First-principles data

PbSbS₂Br (C2/m) by DFT (PBEsol) (remark: doubtful) => average electronic part of the relative permittivity 10.55, polarization-averaged long-wavelength refractive index 3.248
Sb₂Sr₂CdFe₂O₈ (I4/mmm) by r2SCAN+rVV10 (remark: doubtful: it includes the strain energy of another functional's geometry) => heat of formation -1.7 eV atom⁻¹
WO₃ (tungstia) (Cmcm), -3% strain applied along the [100] axis by HSE06@PBE => calculated bandgap 3.0 eV [experiment: WO3 (P21/c): band gap 2.6 eV (n-type)]
Al₃GaSc₂N₆ (P3m1) by DFT (PBE) => calculated direct gap E_g,dir 1.905 eV
BiAlCa₂O₆ (Fm3̄m), pressurized to 6 GPa by CHGNet 0.3.0 (machine-learned potential) => mean atomic volume 12 Å³/atom
HfWSe2Te2 (P2/m) by MACE-MPA-0 (machine-learned potential) => isotropic shear modulus μ (Hill approximation) 17.17 GPa, Young's modulus E in the Hill approximation 42.14 GPa, Poisson's ratio (Voigt–Reuss–Hill average) 0.227, longitudinal wave speed c_L in a polycrystal 2.423 km s⁻¹, polycrystalline shear wave velocity 1.440 km s⁻¹, Debye temperature derived from elastic moduli 160.4 K
SnMn₃ (P6₃/mmc) by DFT (PBE) => N(E) within ~0.2 eV of E_F 0.867 states/eV per atom, spin polarisation in the vicinity of the Fermi level 0.09 %, maximum site-projected spin moment 1.735 Bohr magnetons [experiment: ordered moment 2.54 μB (single crystal, for Mn, single-crystal neutron diffraction at 300 K)]
B3 zinc monoxide, biaxial ε_∥ = -1%, (111) plane by Tersoff (force field) => mean atomic volume 12 Å³/atom [experiment: unstrained ZnO (P63mc): volume 11.90 Å³/atom (298 K, diffraction)]
Mo6SnS8 (R-3), -0.8% biaxial strain in the (10-10) plane by DFT (PBEsol) => mean atomic volume 18 Å³/atom [experiment: unstrained Mo6SnS8 (R-3): volume 18.54 Å³/atom (diffraction)]
HfGeO₄ (hafnium germanate) (Cmmm) by r2SCAN meta-GGA => harmonic average of the effective mass of holes over crystal directions 1.641 m_e
TaTi (Cmmm), -0.8% strain applied along the [100] axis by PET-OMAD-S (machine-learned potential) => E(ε) − E(0) 0.132 meV atom⁻¹, applied uniaxial stress (σ > 0 for tension) -0.298 GPa
BiPF₁₀ (P1̄), biaxial ε_∥ = +1%, (010) plane by PBE+D3(BJ) => E(ε) − E(0) 0.066 meV atom⁻¹, average in-plane normal stress (+ tensile, − compressive) 0.156 GPa
Hf2ZrTi2N5 (R-3m) by MACE-MPA-0 (machine-learned potential) (remark: without LO-TO splitting) => highest Γ-point phonon frequency 494 1/cm
AlBNP (P-6m2), +4.5% shear strain between [1-100] and [11-20] by PBE+D2 (remark: doubtful) => average electronic part of the relative permittivity 11.26
Zr₂HfSiO₈ (I4̄) by mBJ => harmonic average of the effective mass of holes over crystal directions 2.496 m_e
Cu3PdN (Pm-3m), +1.5% biaxial strain in the (110) plane by DFT (PBE) => crystallographic density D_x 8.648 g cm⁻³, average nearest-neighbor distance 2.104 Å, minimum first-shell coordination distance d_min of N 1.945 Å, distance from N to its farthest first-shell neighbor 1.974 Å, strain perpendicular to the (110) plane -1.466 %
tetragonal lead(II) titanate, biaxial ε_∥ = +1%, (110) plane by DFT (PBE) => E(ε) − E(0) 1.204 meV atom⁻¹, average in-plane normal stress (+ tensile, − compressive) 1.534 GPa
ZnCdS₂ (P4̄m2) by r2SCAN meta-GGA => calculated bandgap 1.9 eV
Sn₂Pd₂Eu (P4/nmm) by WC => maximum site-projected spin moment 6.691 Bohr magnetons
Ti₄S₃Se₄Te (P3m1) by r2SCAN+rVV10 => N(E) within ~0.4 eV of E_F 0.365 states/eV per atom
PtVS₄ (P2/m) by WC => calculated bandgap 0.0 eV
SnTiS₂Se₂, 2D form by DFT (PBE) => density of states at the Fermi level 0.217 states/eV per atom
Mo₂WHfN₄ (P3m1) by r2SCAN meta-GGA => a 2.893 Å, lattice parameter c 11.52 Å, crystallographic density D_x 12.14 g cm⁻³, average nearest-neighbor distance 2.191 Å, minimum first-shell coordination distance d_min of W 2.183 Å, distance from W to its farthest first-shell neighbor 2.193 Å
InAlAs₂ (P3̄m1), pressurized to 3 GPa by rVV10 => N(E) within ~0.2 eV of E_F 0.454 states/eV per atom